Calculated properties

compound & space group & system & functional & remark & result & observed \\
\hline
Rb2MnBr4 & I4/mmm & - & DFT-r2SCAN & not the ground state & minimum optical phonon frequency ω$_{min}$ at the Γ point (imaginary modes negative) 44.24 cm-1 & - \\
InB$_{2}$NSb$_{2}$ & Cm, No. 8 & - & HSE03 & - & mean atomic volume 18.4 Å³/atom & - \\
Ag$_{2}$TeBr$_{4}$I$_{2}$ & I4/m, No. 87 & - & MACE-MPA-0 (machine-learned potential) & without LO-TO splitting & highest optical phonon frequency at Γ 151 cm-1 & - \\
Y$_{2}$ZrP$_{3}$ & I4/mmm, No. 139 & - & r²SCAN+SOC & - & density of states within about 0.2 eV of the Fermi energy 0.253 states/eV per atom & - \\
ScYO$_{3}$ & R$\bar{3}$, No. 148 & - & DFT-PBEsol & - & mean atomic volume 12.9 Å³/atom & - \\
CsK$_{2}$Cu$_{3}$As$_{2}$ & R$\bar{3}$m, No. 166 & P = 2 GPa & B3LYP & - & mean atomic volume 26.2 Å³/atom & - \\
V$_{3}$Ru$_{2}$Ir & C2/m, No. 12 & - & rVV10 & - & calculated band-gap energy 0.00 eV & - \\
Sc$_{2}$ZrTiCu$_{8}$ & I4/mmm, No. 139 & same cell size and shape as Sc$_{2}$ZrTiAg$_{8}$ & DFT-r2SCAN & - & density of states within about 0.4 eV of the Fermi energy 0.430 states/eV per atom; spin polarisation near the Fermi level 9.90 %; largest local spin magnetic moment μ$_{spin}$ 0.986 μB & - \\
zinc-blende ZnS & - & (110)-plane biaxial strain: +2% & DFT-r2SCAN & - & mean atomic volume 20.0 Å³/atom & unstrained ZnS (F-43m): volume 20.51 Å³/atom (diffraction) \\
Ca$_{4}$Pd & Pm$\bar{3}$m, No. 221 & - & DFT-r2SCAN & - & density of states within about 0.2 eV of the Fermi energy 0.686 states/eV per atom & - \\
Cs2O8IBr & I-4m2 & - & DFT-r2SCAN & - & minimum optical phonon frequency ω$_{min}$ at the Γ point (imaginary modes negative) -41.65 cm-1; relative permittivity ε$_{r}$ (electronic contribution, averaged over directions) 2.457; n$_{avg}$ (long-wavelength limit, mean over directions) 1.567; linear birefringence (e-ray index minus o-ray index) -0.008 & - \\
BaSrScAsO$_{6}$ & F$\bar{4}$3m, No. 216 & - & MACE-MPA-0 (machine-learned potential) & - & aggregate compressional wave velocity V$_{P}$ 6.998 km/s; polycrystalline transverse sound velocity 4.135 km/s; Debye temperature from elastic constants 583.0 K & - \\